Computed values

compound & symmetry & system & method & remark & formation energy from the elements [eV per atom] & experiment \\
\hline
WVS4 & P-6m2 & - & DFT (PBEsol) & doubtful: it includes the strain energy of another functional's geometry & -0.94 & - \\
CuAgCd & Cmcm & - & PET-OMat-S (machine-learned potential) & - & 0.05 & - \\
CuInW2O8 & C2/c & - & DFT (PBEsol) & - & -1.85 & - \\
SnC3Si8 & Cm & - & PET-OMat-S (machine-learned potential) & - & 0.22 & - \\
VSiC2 & P3m1 & - & PET-MAD-S 1.6 (machine-learned potential) & - & -0.11 & - \\
MgFeF4 & Cmmm & - & r2SCAN meta-GGA & - & -3.08 & - \\
WMoSeTe3 & Pm & - & DFT-LDA & doubtful: it includes the strain energy of another functional's geometry & -0.23 & - \\
W3SiGe5 & Fmm2 & - & MACE-MPA-0 (machine-learned potential) & - & -0.01 & - \\
BaSrCu4B4O12 & I422 & - & DFT (PBE) & not the ground state & -1.91 & - \\
gamma-CuCl & - & - & r2SCAN+D3(BJ) & doubtful: it includes the strain energy of another functional's geometry & -0.54 & formation enthalpy = -137.2 kJ/mol \\
GeSi2C2Sn & I-4m2 & - & PET-OMAD-S (machine-learned potential) & - & 0.40 & - \\
Mg4Se3S & Pm-3m & - & DFT (PBE) & - & -1.28 & - \\
Li3Sc2AlAs3I3 & P31m & - & DFT (PBE) & - & -0.94 & - \\
halite (NaCl) & - & - & DFT (PBEsol) & - & -1.84 & formation enthalpy = -411 kJ/mol (298 K, bomb calorimetry) \\
HgZnTe2 & P3m1 & - & rSCAN & doubtful: it includes the strain energy of another functional's geometry & -0.36 & - \\
cubic SrF2 & - & - & r2SCAN meta-GGA & - & -4.26 & formation enthalpy = -4.201 eV/atom (298 K) \\
B2CSe & R3m & - & DFT (PBE) & doubtful: it includes the strain energy of another functional's geometry & 0.23 & - \\
BiSbSTe2 & R3m & sheet, 1L nanosheet & DFT-LDA & doubtful: it includes the strain energy of another functional's geometry & -0.15 & - \\
MoFeP & Pnma & - & DFT-LDA & doubtful: it includes the strain energy of another functional's geometry & -0.79 & - \\
Y2AlSi2 & Immm & - & revPBE & doubtful: it includes the strain energy of another functional's geometry & -0.73 & - \\
SnGe & I-4m2 & - & PET-OMAD-S (machine-learned potential) & - & 0.06 & - \\
hexagonal ReB2 & P63/mmc & - & r2SCAN+D3(BJ)-ATM & doubtful: it includes the strain energy of another functional's geometry & -0.46 & - \\
In2Ga2AlSb5 & C2221 & - & PET-OMat-S (machine-learned potential) & - & -0.12 & - \\
InAlO3 & C2/m & - & DFT (PBE) & doubtful: it includes the strain energy of another functional's geometry & -2.19 & - \\
PdPtSe2S2 & P-1 & - & TPSS & doubtful: it includes the strain energy of another functional's geometry & -0.17 & - \\
Ca2Ag7 & Cmcm & - & DFT (PBE) & - & -0.24 & formation enthalpy = -169.2 kJ/mol (Yb2Ag7 type, orthorhombic, solution calorimetry) \\
Hg2ZnS2Se & P3m1 & - & DFT (PBE) & - & -0.33 & - \\
CsCrCl3 & C2/m & - & DFT (PBEsol) & not the ground state & -1.44 & - \\
RhAsI & P3m1 & sheet, 1L nanosheet & PET-OMat-S (machine-learned potential) & doubtful: it includes the strain energy of another functional's geometry & -0.17 & - \\
Ba2CaPbTi4O12 & I4/mmm & - & MACE-MPA-0 (machine-learned potential) & - & -3.03 & - \\
GeSiN2O & Cm & - & MACE-MPA-0+D3(BJ) (machine-learned potential) & - & -1.24 & - \\
ScAl3O6 & Cm & - & DFT (PBE) & doubtful: it includes the strain energy of another functional's geometry & -2.98 & - \\